Simulation summary

ZrRuSi2 (space group No. 26) by DFT (r2SCAN) (remark: doubtful: it includes the strain energy of another functional's geometry) → formation energy per atom -0.6 eV per atom
spinel germanium nitride by DFT-PBEsol → lattice parameter a 8.231 Å, theoretical density 6.524 g/cm3, mean nearest-neighbour distance 1.925 Å [measured: a = 8.213 Å (powder, X-ray diffraction), density = 6.57 g/cm³ (γ, spinel)]
ordered Sn0.5Ge0.5 (space group No. 186), -1.2% equibiaxial strain in (11-20) by PET-OMAD-S (machine-learned potential) (remark: without LO-TO splitting) → highest Γ-point phonon frequency 229 cm-1
baddeleyite-type titanium dioxide by hybrid DFT (HSE06) → theoretical direct band gap 3.785 eV [measured: TiO2 (anatase, I41/amd): smallest direct gap = 3.5 eV]
SrBaZr2O6 (space group Pmm2) by WC → theoretical band gap Eg 3.2 eV
Ta5Nb (space group No. 10), +1.5% equibiaxial strain in (001), other strain components zero by DFT (r2SCAN) → mean nearest-neighbour distance 2.856 Å, shortest Nb–neighbor distance in the first coordination shell 2.859 Å, d_max from Nb to its first coordination shell 2.908 Å
KI (potassium iodide), 2D form by DFT-PBE → electron affinity (EA) 1.8 eV
YSc2N3 (space group No. 164), uniaxially strained by -2% along [0001] by DFT-PBE (remark: without LO-TO splitting) → highest Γ-point phonon frequency 610 cm-1
ordered Cd0.8Hg0.2S (space group No. 44) by DFT (LDA) → me* 0.06 m0
ordered AlSe0.5S0.5 (space group No. 160), at the lattice parameters of Ga2SeS by DFT (LDA) → me* 0.39 m0
TiTa2Nb2N5 (space group No. 160), at a pressure of 12 GPa by revPBE → N(E) within ~0.2 eV of EF 0.437 states/eV per atom
CoPdSi2 (space group No. 4), +2% equibiaxial strain in (001), other strain components zero by SevenNet-0 (machine-learned potential) → total energy per atom referenced to zero strain 10.94 meV per atom, mean in-plane stress (negative in compression) 6.426 GPa
Cu3TeS3Cl (space group No. 160), +3% equibiaxial strain in (0001) by DFT (r2SCAN) → me* 0.35 m0
ordered W0.75Mo0.25S0.5Se1.5 (space group No. 156), +1.6% equibiaxial strain in (0001) by CHGNet 0.3.0+D3(BJ) (machine-learned potential) → total energy per atom referenced to zero strain 7.903 meV per atom, mean in-plane stress (negative in compression) 3.634 GPa
WTe2 (tungsten ditelluride), 2D form, uniaxial ΔL/L0 = +0.8% along the in-plane direction orthogonal to a shortest lattice vector by DFT-PBEsol → total energy per atom referenced to zero strain 0.577 meV per atom, σ2D (uniaxial, tensile positive) 0.741 N/m
ordered K0.5Li0.5HTe (space group No. 6), uniaxially strained by -1.6% along [001] by HSE06@PBE → theoretical band gap Eg 3.1 eV
fluorite calcium fluoride, uniaxially strained by +1.5% along [110] by DFT (r2SCAN) → theoretical density 3.182 g/cm3, mean nearest-neighbour distance 2.353 Å, shortest Ca–neighbor distance in the first coordination shell 2.353 Å, d_max from Ca to its first coordination shell 2.377 Å, mean strain normal to the load axis -0.446 % [measured: unstrained CaF2 (cubic, Fm-3m): density = 3.18 g/cm³ (293 K)]
TiSSe, 2D form by DFT (r2SCAN) (remark: doubtful) → directional harmonic mean hole mass ⟨1/mh*⟩⁻¹ 0.772 m0
Ti2CO2 (space group No. 139) by DFT (r2SCAN) → theoretical band gap Eg 0.0 eV
ordered Hf0.25Zr0.5Ti0.25S2 (space group No. 25) by AM05 (remark: doubtful) → N(E) within ~0.4 eV of EF 0.373 states/eV per atom, spin polarization near the Fermi level 9.65 %
fluorite-type ruthenium dioxide, at a pressure of 3 GPa by DFT-PBE → V/N 9 A^3/atom [measured: RuO2 (P42/mnm) at ambient pressure: volume = 10.45 Å³/atom (diffraction)]
Fe9Co7 (space group No. 221) by DFT-PBE → N(E) within ~0.4 eV of EF 0.627 states/eV per atom, spin polarization near the Fermi level -45.38 %, largest local magnetic moment (spin contribution) 2.762 Bohr magnetons
NaSn2As2 (space group No. 166), -1.5% equibiaxial strain in (0001) by PET-OMAD-S (machine-learned potential) → total energy per atom referenced to zero strain 3.295 meV per atom, mean in-plane stress (negative in compression) -1.428 GPa
GaInN2 (space group P4/mmm) by DFT-PBE → V/N 12 A^3/atom